Formula	Space group	System	Theory	Remark	Highest optical phonon frequency at Γ [cm⁻¹]	measured
BiSeO	I4/mmm, #139	uniaxial [001] strain of +1%	PBEsol	without LO-TO splitting	388	-
barium strontium chloride (Ba2SrCl6)	P-62m, #189	-	PET-OMAD-S+D3(BJ) (machine-learned potential)	without LO-TO splitting	238	-
B3 AlP	-	-	PBEsol	without LO-TO splitting	434	zone-centre TO phonon 13.2 THz
Cd6STe5	C222, #21	-	PBEsol	without LO-TO splitting	248	-
ordered In0.5Al0.5N	P3m1, #156	-	r2SCAN	without LO-TO splitting	726	-
vanadium oxide (VO2)	P63mc, #186	-	rVV10	without LO-TO splitting	607	VO2 (low-temperature phase, P21/c): highest zone-centre phonon 710 cm⁻¹ (infrared-active, E perpendicular to a_m, infrared spectroscopy)
Sr3GeO	Imma, #74	-	MACE-MPA-0 (machine-learned potential)	without LO-TO splitting	309	-
B19 MoIr	Pmma	-	r2SCAN	without LO-TO splitting	221	-
3R-MoS2	R3m, #160	at a pressure of 1 GPa	PET-MAD-S 1.6+D3(BJ) (machine-learned potential)	without LO-TO splitting	439	MoS2 (P63/mmc) at ambient pressure: highest zone-centre phonon 470 cm⁻¹ (300 K, infrared reflectivity)
Mg-Au-Sn compound MgAu2Sn	Fm-3m, #225	-	vdW-DF-cx	without LO-TO splitting	219	-
Ge6S5Se	C2/m, #12	-	LDA	without LO-TO splitting	233	-
VInBiF6	P3	-	r2SCAN	without LO-TO splitting	399	-